First-principles data

crystal; symmetry; method; cell volume per atom [Å³/atom]; lab value
CuAlS2; No. 33; r2SCAN+rVV10; 18.2; CuAlS2 (I-42d): volume 18.57 Å³/atom (diffraction)
Ca7Ta8O27; No. 160; r²SCAN; 13.5; -
Hf2Ti2C3As; No. 194; r²SCAN; 12.9; -
Sc8Ti13C19; No. 147; r²SCAN; 12.0; -
Fe2CoNiPt2; No. 43; r²SCAN; 12.9; -
PbZr23Sn8O64; No. 111; r²SCAN; 11.3; -
Ti4Pd20AgAu11In4; No. 3; r²SCAN; 16.0; -
Ti2AuN MAX phase; -; r²SCAN; 13.3; -
BaSc2Zr2C3; No. 11; r²SCAN; 22.5; -
Re5CN; No. 164; r²SCAN; 11.9; -
Ni23RuO24; C2/m; r2SCAN+U; 9.2; -
FeRuGa6; No. 65; r²SCAN; 16.5; -